Within DFT (r2SCAN), La6Te4SO in C2/m (at 8 gigapascals) (remark: without LO-TO splitting) is found to have a top zone-centre optical mode of 307 cm-1.

Within DFT (r2SCAN), CsCl-type KH in Pm-3m ((001) biaxial strain, ε_∥ = +2.4%, ε_⊥ = 0) is found to have an avg. NN distance r_NN of 2.961 angstrom, a distance from hydrogen to the closest atom in its first coordination shell of 2.961 angstrom and a longest H–neighbour distance in the first coordination sphere of 2.961 angstrom.

Ba2Zn4Al2SiGe in Amm2 was studied in DFT (r2SCAN) (remark: without LO-TO splitting), where its top zone-centre optical mode equals 324 cm-1.

Within hybrid DFT (HSE06), β-TeO3 ((0001) plane strained biaxially by +1.2%) is found to have a computed E_g^dir of 2.864 eV.

V4Se3S5 in Cm was studied in rVV10, where its softest optical mode frequency at q = 0 (negative if unstable) equals 98.47 cm-1.

LiZn2GaMg in I-4m2 was studied in PET-MAD-S 1.6 (machine-learned potential), where its volume per atom equals 18.6 Å³/atom.

CdGeAsSb in Cc was studied in optB88-vdW, where its volume per atom equals 30.0 Å³/atom.

Within DFT-PBEsol, C15 LaRh2 in Fd-3m is found to have a formation enthalpy of -0.67 eV atom⁻¹.

Within DFT (r2SCAN), ZrGeO4 in I-4m2 is found to have a volume per atom of 12.4 Å³/atom. In experiments on ZrGeO4 (I41/a), the volume is 10.41 Å³/atom (diffraction).

Within BEEF-vdW, Co2NiIn3 in P4/mmm is found to have a total magnetic moment per atom of 0.23 μB per atom.

Within PET-OMat-S (machine-learned potential), Ga2SbSe in R-3m is found to have a bulk modulus of 53 GPa.

ZnHfF6 in Fm-3m was studied in PET-MAD-S 1.6 (machine-learned potential), where its formation enthalpy equals -3.52 eV atom⁻¹.

PbB2GeO6 in R-3 was studied in vdW-DF2, where its volume per atom equals 12.1 Å³/atom.

Within PET-OMAD-S (machine-learned potential), Sc2GaAl2N5 in R3m is found to have a softest optical mode frequency at q = 0 (negative if unstable) of 111.7 cm-1, a κ_l,avg (300 K) of 9.364 W m-1 K-1, a lattice contribution to the thermal conductivity normal to the c axis at 300 K of 11.13 W m-1 K-1, a lattice thermal conductivity in the c direction at 300 K of 5.833 W m-1 K-1 and an average κ_L at 300 K (isotopically pure) of 9.392 W m-1 K-1.

Y2ZrAl6 in P6/mmm was studied in DFT (LDA), where its average DOS within approximately ±0.2 eV of the Fermi level equals 0.334 states/eV per atom.

CsC2N2Br in R-3m was studied in hybrid DFT (HSE06), where its computed E_g^dir equals 6.751 eV.

Within PET-MAD-S 1.6+D3(BJ) (machine-learned potential), Mg3CdZn2Se6 in P3m1 is found to have a volume per atom of 25.1 Å³/atom.

CaHgO2 in P6_3/mmc was studied in MS0, where its volume per atom equals 17.7 Å³/atom.

Within DFT-PBEsol, Mg4Cu3AgSb4 in P-43m is found to have an average DOS within approximately ±0.4 eV of the Fermi level of 0.135 states/eV per atom, a G_VRH of 34.00 GPa, a polycrystalline Young's modulus (Hill) of 88.24 GPa, a max. Γ phonon freq. (computed cell) of 232.8 cm-1, a mixing energy relative to MgAgSb and MgCuSb in the F-43m structure of 5.047 meV per atom and a ν_VRH of 0.298.

Within hybrid DFT (HSE06), AgBC4N4 in P-43m (+0.75% [111] uniaxial strain) is found to have a computed band-gap energy of 5.98 eV.

Within DFT (LDA), VMo2 in C2/m is found to have an average DOS within approximately ±0.2 eV of the Fermi level of 0.573 states/eV per atom.

KAgCu2Br4 in I222 was studied in HSEsol, where its computed E_g^dir equals 3.886 eV.

Be5Pt in F-43m (-1.2% biaxial strain in the (001) plane) was studied in DFT (r2SCAN), where its D_calc equals 7.682 g/cm^3, its avg. NN distance r_NN equals 2.197 angstrom, its distance from beryllium to the closest atom in its first coordination shell equals 2.073 angstrom, its longest Be–neighbour distance in the first coordination sphere equals 2.564 angstrom and its strain perpendicular to the (001) plane equals 0.308 %.

Mg4SnSiO8 in F-43m was studied in DFT-PBEsol, where its softest optical mode frequency at q = 0 (negative if unstable) equals 161.3 cm-1, its ⟨ε_∞⟩ equals 3.448, its κ_l,avg (300 K) equals 9.997 W m-1 K-1, its average κ_L at 300 K (isotopically pure) equals 10.19 W m-1 K-1, its polarization-averaged long-wavelength refractive index equals 1.857 and its refractive index difference n_e − n_o equals 0.000.

SiO2 in P6_322 (+1.6% [0001] uniaxial strain) was studied in DFT-PBEsol, where its softest optical mode frequency at q = 0 (negative if unstable) equals 29.83 cm-1.

Within PBEsol0, KPN2 in Fd-3m is found to have a computed band-gap energy of 4.47 eV.

Na3Li3TePo2 in Imm2 (uniaxially strained by +2.25% along [001], zero transverse strain) was studied in DFT (r2SCAN) (remark: without LO-TO splitting), where its top zone-centre optical mode equals 251 cm-1.

Within hybrid DFT (HSE06), ordered Sn0.125Ge0.125Si0.75 in Pmm2 (at 3 gigapascals) is found to have a computed band-gap energy of 0.71 eV.

CaHgBr2 in R-3m was studied in DFT-PBEsol, where its ⟨ε_∞⟩ equals 3.086, its polarization-averaged long-wavelength refractive index equals 1.757 and its refractive index difference n_e − n_o equals -0.112.

Within DFT (r2SCAN), NiPd5GeSi2 in Amm2 is found to have an average DOS within approximately ±0.2 eV of the Fermi level of 0.209 states/eV per atom.

TaMo2Mn in Immm was studied in HISS (remark: without LO-TO splitting), where its top zone-centre optical mode equals 308 cm-1.

CsAgH2I4 in I422 was studied in DFT (r2SCAN) (remark: doubtful), where its directionally averaged hole effective mass (harmonic mean) equals 0.627 m_e.